Computed values

Crystal	Space group	System	experimental value	Theory	Theoretical smallest direct gap [eV]
cubic cesium tin tribromide	Pm-3m, No. 221	[110] axis strained uniaxially by +2%	-	PBEsol	0.575
Sn3ZrS4Se4	P3m1, No. 156	-	-	PBE	0.898
lanthanum copper oxyselenide	P4/nmm, No. 129	[100] axis strained uniaxially by +2%	unstrained LaCuOSe (P4/nmm): band gap 2.82 eV	HSE06	2.599
high quartz (silicon dioxide)	-	-	SiO2 (P42/mnm): optical gap 8.75 eV (single crystal, 290 K, optical absorption threshold)	HSE06	7.641
Zn3GeO4	R3m, No. 160	-	-	HSE03	1.712
Pb4SnSe5	I4/mmm	-	-	HSEsol	0.300
B1 potassium hydride	-	-	-	GW (G0W0 from PBE)	5.950
cubic perovskite lead zirconium oxide	-	-	-	HSEsol	3.400
Zr2BaSrO6	I-42m, No. 121	-	-	r²SCAN	3.983
Te2V2O9	Fdd2, No. 43	biaxial ε∥ = +1%, (001) plane	unstrained Te2V2O9 (Fdd2): band gap 2.0 eV (single crystal, absorption edge)	PBE	2.232
SnHfPb2O6	Pmm2, No. 25	+2% biaxial strain parallel to (010), zero out-of-plane strain	-	HSE06@PBE	3.883
AgBiO2	P6_3/mmc, No. 194	-	-	LDA	1.588